DFT results

Q: What does DFT (PBEsol) give for ZnSbInS4 in Imma?
A: The average volume per atom is 22 Å³/atom.

Task: estimate the rSCAN result for hafnium monosulfide (HfS) in P63/mmc.
Answer: average volume per atom 17 Å³/atom

Task: estimate the r2SCAN+SOC result for YLa2Ag in I-4m2.
Answer: average volume per atom 30 Å³/atom

Task: estimate the DFT-LDA result for HgPb3STe3 in R3m.
Answer: average volume per atom 29 Å³/atom

Task: estimate the optB88-vdW result for Pt4Se3S in I-42m.
Answer: average volume per atom 22 Å³/atom

Task: estimate the AM05+SOC result for ScIr2In in Fm-3m.
Answer: average volume per atom 16 Å³/atom

Task: estimate the DFT (PBEsol) result for beryllia (BeO) in I4/m ((001)-plane biaxial strain: +3%).
Answer: average volume per atom 8 Å³/atom
In the lab, unstrained BeO (P63mc) shows a volume of 6.90 Å³/atom (diffraction).

Task: estimate the PET-OMAD-S (machine-learned potential) result for MgHgBeS3 in Imm2.
Answer: average volume per atom 20 Å³/atom

Task: estimate the DFT-LDA result for tetragonal zircon bismuth orthovanadate in I41/amd.
Answer: average volume per atom 14 Å³/atom
As measured, BiVO4 (I41/amd) has a volume of 14.63 Å³/atom (diffraction).

Task: estimate the r2SCAN meta-GGA result for Sr2Y2NaAgSe6 in Amm2.
Answer: average volume per atom 26 Å³/atom

Q: What does DFT (PBEsol) give for Cr3N2 in R-3m?
A: The average volume per atom is 9 Å³/atom.

Q: What does HSE06 hybrid DFT give for hafnium indium carbide MAX phase in P63/mmc (external pressure of 4 GPa)?
A: The average volume per atom is 17 Å³/atom.